Simulation summary

Formula  Space group  System  Method  θ_D from the mean sound velocity [K]  experiment
LiAl2NbO6  R3  -  DFT (PBEsol)  687.1  -
BaZn2AgGa  I4mm, No. 107  -  PET-OMAD-S (machine-learned potential)  181.4  -
ScGaAl2N4  P4mm, No. 99  -  DFT (PBEsol)  914.8  -
SrTiN2  I-42d, No. 122  -  optB88-vdW  319.3  -
Zn5Se2Te3  R3m, No. 160  -  DFT (PBEsol)  239.6  -
Sc2O2Se  P-3m1, No. 164  -  HSE06 hybrid DFT  556.3  -
Al4GaP4As  Imm2, No. 44  -  GFN1-xTB (tight binding)  421.0  -
VMnIn  I4mm, No. 107  -  DFT (PBEsol)  416.9  -
YBiO4  P2/c, No. 13  -  DFT (PBEsol)  347.6  -
baddeleyite-type HfO2  -  P = 4 GPa  DFT (PBEsol)  477.0  HfO2 (P21/c) at ambient pressure: Debye temperature 484 K (polycrystal, from elastic constants, from sonic-resonance elastic moduli)
GaAl2As2Sb  Imm2, No. 44  -  PET-OMAD-S (machine-learned potential)  317.0  -
RbKAuP  P2_1/m, No. 11  -  DFT (PBEsol)  153.6  -
CsRbLi4Bi2  Pmm2, No. 25  -  DFT (PBEsol)  156.5  -
Rb2Mg2AsSb  P4mm, No. 99  -  DFT (PBEsol)  214.9  -
ZrPdSn  P63/mmc  -  PET-OMAD-S (machine-learned potential)  300.6  -
K2TeBr4I2  I4/m, No. 87  -  SOGGA11  98.31  -
Sc2HfPt3  Immm, No. 71  -  DFT (PBEsol)  250.0  -
InAlSb2  P3m1  -  DFT (PBEsol)  229.6  -
Hf2PtSi2  Immm, No. 71  -  HSE06 hybrid DFT  384.7  -
MgBeHg2S4  I-42m, No. 121  -  DFT (PBEsol)  246.4  -
InGaAl3Sb5  Imm2, No. 44  -  PET-OMAD-S (machine-learned potential)  248.1  -
Sr3Al2SnGe  Imm2, No. 44  -  DFT (PBEsol)  282.8  -
ZrReSn2S8  C2/m, No. 12  -  DFT (PBEsol)  252.8  -
Y2NiZnSi2  Pmm2, No. 25  -  DFT (PBEsol)  395.0  -
LaRhH6  R-3m, No. 166  -  DFT-LDA  467.4  -
Be3CdSeTe3  R3m  -  DFT (PBEsol)  274.0  -
TiCoAl  I4mm, No. 107  -  HISS  571.9  -
RbScIn2Cl6  R3, No. 146  -  DFT (PBEsol)  97.87  -
Zn2GeSiN4  Pm, No. 6  -  DFT (PBEsol)  609.5  -
Ti2Nb2C3N  Cmmm, No. 65  -  DFT (PBEsol)  839.8  -
HfPtO4  I4_1md, No. 109  -  HSEsol  444.5  -
K6B2Sb3As  P1, No. 1  -  SevenNet-l3i5 (machine-learned potential)  126.9  -